First-principles data

crystal, symmetry, case, method, remark, result, observed
CaLaZn, #107, -, SevenNet-l3i5 (machine-learned potential), -, Voigt–Reuss–Hill shear modulus 10.04 GPa; Hill-averaged Young's modulus 26.18 GPa; elastic modulus C11 43.20 GPa; elastic modulus C12 20.49 GPa; elastic modulus C13 18.09 GPa; elastic modulus C33 20.19 GPa, -
MnCu4S5, #82, -, BEEF-vdW, -, density of states N(E) averaged over approximately E_F ± 0.2 eV 0.486 states/eV per atom; degree of spin polarisation around E_F 32.30 %; maximum atom-resolved spin moment 1.818 μ_B, -
Sc4AsSe4, #87, -, DFT-r2SCAN, -, a 8.599 Å; unit-cell parameter c 5.485 Å; crystallographic density D_x 4.673 g/cm^3; avg. NN distance r_NN 2.659 Å; closest atom–atom distance 2.616 Å, -
Rb2Cd2OSe2, #12, -, DFT-PBEsol, -, calculated E_g 1.32 eV, -
Rh2NiSn, #225, "(110) surface, 6.5 Å film", DFT-HSE06, -, calculated E_g 0.00 eV, -
MnAu2Sn6, #71, "(001) surface, 21.4 Å film", optB86b-vdW, -, work function 4.60 eV, -
Zr4Se3Te5, #6, "2D slab, 2 layers", DFT (LDA), doubtful, work function 5.10 eV, -
PrSF, #129, "O atom occupying a F lattice site (O_F), 25% O", DFT (LDA), -, total spin moment m_s of the cell 7 μ_B; maximum atom-resolved spin moment 1.794 μ_B, -
Ni2AgSn, #40, -, PET-OMat-S (machine-learned potential), -, compression modulus 128 GPa, -
Ru3CoAl4, #139, -, vdW-DF-cx, -, density of states N(E) averaged over approximately E_F ± 0.2 eV 0.669 states/eV per atom, -
La3Pd2Sn4, C2/m, "(010) surface, 4.7 Å film", vdW-DF-cx, doubtful: it includes the strain energy of another functional's geometry, surface energy per unit area 1.15 J/m2, -
In4SbTe3, #139, "(100) surface, 12.3 Å film", PET-OMAD-S (machine-learned potential), -, surface energy per unit area 0.20 J/m2, -
Rh8Sn, #139, "(001) surface, 7.7 Å film", DFT-r2SCAN, -, work function 5.01 eV, -
SrPdAgGe2, I-4m2, -, r2SCAN+rVV10, -, density of states N(E) averaged over approximately E_F ± 0.4 eV 0.419 states/eV per atom, -
Ti8C5, #166, -, DFT (LDA), -, density of states N(E) averaged over approximately E_F ± 0.4 eV 0.531 states/eV per atom, -
CaAgCu4, I-4m2, -, SevenNet-0 (machine-learned potential), -, polycrystalline longitudinal elastic wave velocity v_l 4.375 km/s; polycrystalline shear wave velocity 2.090 km/s; Debye temperature derived from elastic moduli 281.3 K, -
Hf2VTe6, #12, "2D slab, 1 layer", HSE06+D3(BJ), -, magnetization M 0.20 μB per atom, -
WTiSiC3, #156, "(11-20) surface, 9.5 Å film", PET-OMat-S (machine-learned potential), -, surface energy per unit area 1.73 J/m2, -
La4SnPTe2, #10, "neutral La vacancy defect (Vac_La) (next to 2 P, 1 Sn and 3 Te), 32-atom cell", DFT-PBEsol, -, density of states N(E) averaged over approximately E_F ± 0.4 eV 0.344 states/eV per atom, -
Sn5S9Se, #156, "In atom occupying a Sn lattice site (In_Sn) (site 5 of 5), 1 in 15", DFT (LDA), -, calculated maximum bandgap in the neighbourhood of the Fermi energy 0.752 eV; calculated E_gap (HOMO-LUMO) 0.000 eV, -
TiHf2NbO8, P1, "neutral Hf interstitial, 36-atom cell", PBEsol+DMFT, -, max. long-lived d moment (PM state) 0.871 μ_B; highest instantaneous on-site magnetic moment of the d electrons 1.538 μ_B, -
lutetium orthovanadate (LuVO4), #15, "Na atom occupying a vanadium lattice site (Na_V), 1 in 4", DFT-HSE06, -, calculated maximum bandgap in the neighbourhood of the Fermi energy 2.955 eV; calculated E_gap (HOMO-LUMO) 2.955 eV; total spin moment m_s of the cell 4 μ_B; maximum atom-resolved spin moment 0.815 μ_B, undoped LuVO4 (I41/amd): band gap = 3.76 eV (optical absorption)
Cs3Cl2Br, #164, -, SCAN, doubtful: it includes the strain energy of another functional's geometry, E_form -2.19 eV atom⁻¹, -
Ca5Zn4Ge, #123, "(110) surface, 10.1 Å film", DFT (LDA), -, density of states N(E) averaged over approximately E_F ± 0.2 eV 0.681 states/eV per atom, -